DFT results

[PET-OMAD-S (machine-learned potential)] ScPt5Ga2 (space group I4/mmm, tetragonal): minimum optical phonon frequency ω_min at the Γ point (imaginary modes negative) = 68.87 cm⁻¹
[DFT-PBEsol] Sc3Zr2Co2 (space group C2/m, monoclinic), at 8 GPa: V/N = 17.3 Å^3/atom
[DFT-r2SCAN] rhombohedral graphite (carbon) (space group R-3m, rhombohedral): reflectivity at 589 nm = 27.26 %, optical constant n at 589 nm = 2.519, k at 589 nm = 1.212, optical constant n at 193 nm = 0.833, k at 193 nm = 0.636 [experiment: C (diamond, Fd-3m): refractive index 2.417 (average index)]
[vdW-DF-cx] Ir3Se4 (space group R-3m, rhombohedral): calculated band gap = 0.00 eV
[rVV10] CS14 (space group R-3m, rhombohedral), at 1.5 GPa: minimum optical phonon frequency ω_min at the Γ point (imaginary modes negative) = 37.36 cm⁻¹
[PET-OMAD-S+D3(BJ) (machine-learned potential)] C6H10BrNPbS2 (space group P-1): minimum optical phonon frequency ω_min at the Γ point (imaginary modes negative) = 27.31 cm⁻¹
[DFT-PBEsol] WNb2Pt (space group Amm2, orthorhombic): calculated band gap = 0.00 eV
[WC] NaKSe (space group Cmme, orthorhombic), on the lattice of NaAgSe: density of states within about 0.2 eV of the Fermi energy = 0.168 states/eV per atom
[DFT-PBEsol] chalcopyrite zinc tin arsenide: V/N = 25.1 Å^3/atom [experiment: volume 25.04 Å³/atom (diffraction)]
[DFT-PBEsol] AlB2-type chromium diboride, +1.5% biaxial strain in the (0001) plane: lattice constant a = 3.000 Å, volumetric mass density = 5.497 g cm⁻³, average nearest-neighbor distance = 1.903 Å, minimum first-shell coordination distance d_min of B = 1.732 Å, first-shell B bond distance (max.) = 1.732 Å, lattice strain Δd/d0 of the (0001) planes = -2.685 % [experiment: unstrained CrB2 (AlB2 type, P6/mmm): density 5.16 g/cm³ (X-ray); unstrained CrB2 (P6/mmm): a = 2.973, c = 3.071 Å]
[DFT-r2SCAN] SrGa2O4 (space group Pnma), on the lattice of CaGa2O4: average nearest-neighbor distance = 2.034 Å, mean bond length between the Sr site and its 8 nearest neighbours = 2.475 Å
[DFT-PBEsol] MnCo (space group Pm-3m, cubic), +1.5% uniaxial strain along [001]: element-resolved orbital moment for the most magnetic element = 0.013 Bohr magnetons, ΔE vs. the undeformed cell = 1.663 meV atom⁻¹, uniaxial stress σ (positive in tension) = 3.228 GPa
[DFT-r2SCAN] zinc telluride (space group P6_3/mmc, hexagonal), started as NiAs type: calculated band gap = 0.00 eV [experiment: ZnTe (F-43m): band gap 2.39 eV (2 K)]
[PBEsol+DMFT] NaLuRhSb (space group P-43m, cubic): calculated band gap = 0.00 eV
[DFT-HSE06] MgPd5Sn (space group P4/mmm, tetragonal): density of states within about 0.2 eV of the Fermi energy = 0.365 states/eV per atom
[DFT-r2SCAN] Ni3GeS4 (space group Pmm2): V/N = 16.6 Å^3/atom
[DFT-r2SCAN] Ag2FeSnS4 (space group Fmm2): calculated band gap = 0.35 eV
[rev-vdW-DF2] MoZr2Se3Te3 (space group P3m1, trigonal): density of states within about 0.2 eV of the Fermi energy = 0.465 states/eV per atom
[DFT-PBEsol] ZrFeCoSi (space group P4_222, tetragonal): density of states within about 0.4 eV of the Fermi energy = 0.818 states/eV per atom
[DFT-PBEsol] CrZn (space group P4/mmm, tetragonal) (remark: not the ground state; doubtful): density of states within about 0.2 eV of the Fermi energy = 0.740 states/eV per atom, Fermi velocity averaged over the Fermi surface = 3.476 10⁵ m/s
[DFT-HSE06] calcium carbide (space group I4/mmm, tetragonal), at 2 GPa: calculated minimum direct band gap = 3.546 eV
[optB88-vdW] ordered Ba0.25Sr0.75O (space group Pm-3m, cubic): V/N = 18.6 Å^3/atom
[DFT-r2SCAN] HgBe3S3Te (space group P3m1, trigonal): V/N = 19.1 Å^3/atom
[DFT (LDA)] As2O3 (space group R3m), -1% uniaxial strain along [1-100] (remark: doubtful: it relaxed to a cell whose proportions differ from the given one's by over 8%): me* = 0.43 mₑ